According to DFT-PBEsol, Li3SbSe2S2 [Fmm2] has an energy of formation of -0.79 eV/atom.

According to MACE-MPA-0+D3(BJ) (machine-learned potential), CuC2N3 [Cmcm, No. 63] (remark: doubtful: it relaxed to a cell whose proportions differ from the given one's by over 8%; without LO-TO splitting) has a top optical phonon of 2365 cm-1. Measurements on it find a highest zone-centre phonon of 2294 cm⁻¹ (powder, Raman and infrared spectroscopy).

At the r²SCAN0+SOC level, HgZnO2 [I-42d] (on the lattice of CdZnO2) shows a calculated band gap of 1.10 eV.

At the TM level, antiperovskite Sc3InN shows a density of states within about 0.4 eV of the Fermi level of 0.472 states/eV per atom.

At the r²SCAN+D3(BJ) level, Sc2AsPSe8 [P1, No. 1] (on the lattice of Au2AsPSe8) shows a lowest optical phonon at the zone centre (negative if imaginary) of 28.58 cm⁻¹.

At the hybrid DFT (HSE06) level, RbKSeS [P3m1] (on the lattice of CsKSeS) shows a calculated band gap of 2.00 eV.

According to PET-OMat-S (machine-learned potential), Nb2Cr3Mo [R-3m, No. 166] (-0.5% biaxial strain in the (0001) plane) (remark: without LO-TO splitting) has a top optical phonon of 379 cm-1.

At the rev-vdW-DF2 level, Hg3ZnSeTe3 [R3m, No. 160] (remark: doubtful: it includes the strain energy of another functional's geometry) shows an energy of formation of -0.15 eV/atom.